Calculated properties

CuPt-ordered In₀.₅Ga₀.₅Sb | PET-MAD-S 1.6 (machine-learned potential) | E_form -0.21 eV atom⁻¹
Ta₂Mo₂Ge₃Si₅ (space group Amm2, No. 38) | DFT (PBEsol) | E_form -0.41 eV atom⁻¹
SnGePb₃ (space group R3m, No. 160) | DFT-LDA | E_form 0.19 eV atom⁻¹
In₂Mn₂Ga₂O₉ (space group Pbam, No. 55) | PBE+U | E_form -1.89 eV atom⁻¹
AuAg₄ (space group R3̄m, No. 166) | PW91 | E_form -0.02 eV atom⁻¹
InYAlN₃ (space group P2₁, No. 4) | PET-OMat-S+D3(BJ) (machine-learned potential) | E_form -1.07 eV atom⁻¹
boron phosphide (space group P6₃/mmc, No. 194) | SevenNet-l3i5 (machine-learned potential) (remark: doubtful: it includes the strain energy of another functional's geometry) | E_form -0.06 eV atom⁻¹; vs experimental value: BP (F-43m): formation enthalpy = -115 kJ/mol (give or take 0.024, from β-rhombohedral boron and white phosphorus, at 298 K, by fluorine combustion calorimetry)
Ga₂InBN₄ (space group Pm, No. 6) | optB88-vdW (remark: doubtful: it includes the strain energy of another functional's geometry) | E_form -0.34 eV atom⁻¹
SnSi₅Ge₆ (space group Cm, No. 8) | vdW-DF-cx (remark: doubtful: it includes the strain energy of another functional's geometry) | E_form 0.05 eV atom⁻¹
TaNb3C4 (space group Cmmm) | PET-OMat-S (machine-learned potential) | E_form -0.55 eV atom⁻¹
VSnTe₄ (space group P3m1, No. 156) | DFT-LDA (remark: doubtful: it includes the strain energy of another functional's geometry) | E_form -0.12 eV atom⁻¹
Li₂NiIn (space group F4̄3m, No. 216) | DFT (PBEsol) | E_form -0.21 eV atom⁻¹
Sr₂Mn₂O₅ (space group P4/mmm, No. 123), initialized in the P4/mmm phase | SCAN (remark: not the ground state; doubtful: it includes the strain energy of another functional's geometry) | E_form -2.64 eV atom⁻¹
Al2PN (space group P-4m2) | r2SCAN meta-GGA | E_form -0.87 eV atom⁻¹
ZnGeN2 (space group P21/c) | DFT (PBEsol) | E_form -0.22 eV atom⁻¹
Li2TaNbO6 (space group R3) | r2SCAN meta-GGA (remark: doubtful: it includes the strain energy of another functional's geometry) | E_form -2.87 eV atom⁻¹